Simulation summary

[PBE+D3(BJ)] TiSSe (space group P63mc), sheet, 1 layer: mean nearest-neighbour distance = 2.472 Å, thickness excluding van der Waals radii = 3.127 Å, lattice parameter a = 3.377 Å
[rev-vdW-DF2] HfPtSe4 (space group P-3m1), neutral Cu interstitial, 24-atom cell (remark: doubtful): D(E) averaged from about 0.4 eV below to about 0.4 eV above EF = 0.188 states/eV per atom
[LDA] (001) FeSi-type RuGe surface, 12.0 Å film: mean nearest-neighbour distance = 2.431 Å, slab thickness between the outermost nuclei = 10.41 Å, minimum distance between any two atoms = 2.418 Å
[PBE+D3(BJ)] Cs2PbGeBr6 (space group Fm-3m): calculated band gap = 0.96 eV
[PBEsol] (110) B2 SiCo surface, 13.8 Å film: D(E) averaged from about 0.2 eV below to about 0.2 eV above EF = 0.664 states/eV per atom, spin polarization ratio near the Fermi energy = -22.78 %, largest local magnetic moment (spin contribution) = 0.578 μB
[PET-OMat-S+D3(BJ) (machine-learned potential)] Hf3S5Se (space group R3), nanosheet, 1 layer: heat of formation = -1.55 eV atom⁻¹
[PET-MAD-S 1.6 (machine-learned potential)] Mg2GeSiN4 (space group Pc): atomic volume = 11.2 Å³ per atom
[PBE] (100) tetragonal diiron arsenide surface (space group P4/nmm), 7.3 Å film: E_vac − EF = 4.53 eV
[r2SCAN] M'-yttrium tantalate, N_O defect (4-fold site), 6.25% N: calculated largest eigenvalue gap in the neighborhood of the Fermi level = 2.490 eV, calculated HOMO-LUMO gap = 1.371 eV; vs measured: YTaO4 (P2/c): optical gap = 5.1 eV (at an unstated temperature, from absorption and luminescence, on a powder)
[HSE06] (11-20) indium nitride surface, 3.5 Å film: electron affinity = 4.09 eV; vs measured: InN (P63mc): electron affinity = 5.8 eV
[r2SCAN] LaSO (space group Cmce), (110) surface, 10.9 Å film: calculated Eg (direct) = 2.327 eV
[PBE+D3(BJ)] MoSeTe (space group R3m), nanosheet, 4 layers: energy of cleavage = 0.69 J m⁻²
[PBE] SnPtSe4 (space group Imma): lattice parameter a = 7.585 Å, b = 7.801 Å, lattice parameter c = 10.76 Å, ρ = 6.572 g/cc, mean nearest-neighbour distance = 2.571 Å, minimum distance between any two atoms = 2.538 Å
[r2SCAN] In3GaAl2N6 (space group P3m1), Zn substituting for In (site 3 of 3), 1 in 9: calculated largest eigenvalue gap in the neighborhood of the Fermi level = 0.839 eV, calculated HOMO-LUMO gap = 0.000 eV
[PBE0] (11-20) Sc2CSe surface (space group R3m), 11.4 Å film: calculated Eg (direct) = 2.550 eV
[PET-OMAD-S (machine-learned potential)] InGa2Sb2Bi (space group P3m1) (remark: without LO-TO splitting): top zone-centre optical mode = 202 1/cm
[LDA] (11-20) Na3LiS4 surface (space group P-6m2), 8.6 Å film: electron affinity = 2.98 eV
[r2SCAN] LaY (space group R3m), C_i^{0} defect, 24-atom cell: D(E) averaged from about 0.4 eV below to about 0.4 eV above EF = 1.427 states/eV per atom
[HSE06@PBE] (010) GeHfO4 surface (space group P21/m), 3.9 Å film: electron affinity = 2.73 eV
[PBE] HfZr4TiN6 (space group Cm), Se substituting for N (site 4 of 6), 5.56% Se: D(E) averaged from about 0.4 eV below to about 0.4 eV above EF = 0.325 states/eV per atom
[MACE-MPA-0 (machine-learned potential)] LiSbSn2O6 (space group R3): atomic volume = 12.9 Å³ per atom
[r2SCAN] MoRuCoPtSi8 (space group P2/m) (remark: doubtful: it includes the strain energy of another functional's geometry): ΔH_mix relative to Ru2CoPtSi8 (P2/m) and Mo2CoPtSi8 (P2/m) = 32.21 meV atom⁻¹
[PET-OMAD-S (machine-learned potential)] Li2Ga2AlGe (space group P1), Cd_Ga defect (site 3 of 4), 1 in 8: ΔE_sub = 0.47 eV
[MACE-MPA-0 (machine-learned potential)] Zn2Sn2GeO8 (space group C2/m): heat of formation = -1.64 eV atom⁻¹